DFT results

Q: What does HSE06+D3 give for Br3 Cl1 H2 Sc2 (P3m1, no. 156)?
A: The cell volume per atom is 19.1 Å³/atom.

Q: What does DFT-r2SCAN give for InGaAl4N3P3 (Cm)?
A: The cell volume per atom is 15.8 Å³/atom.

Experimentally, GaN (P63mc) has a volume of 11.52 Å³/atom (diffraction).
Q: What does DFT-PBEsol give for B1 gallium nitride?
A: The cell volume per atom is 9.4 Å³/atom.

Task: estimate the DFT-HSE06 result for Co1 Nb1 Si2 (P4/nmm, no. 129).
Answer: cell volume per atom 13.5 Å³/atom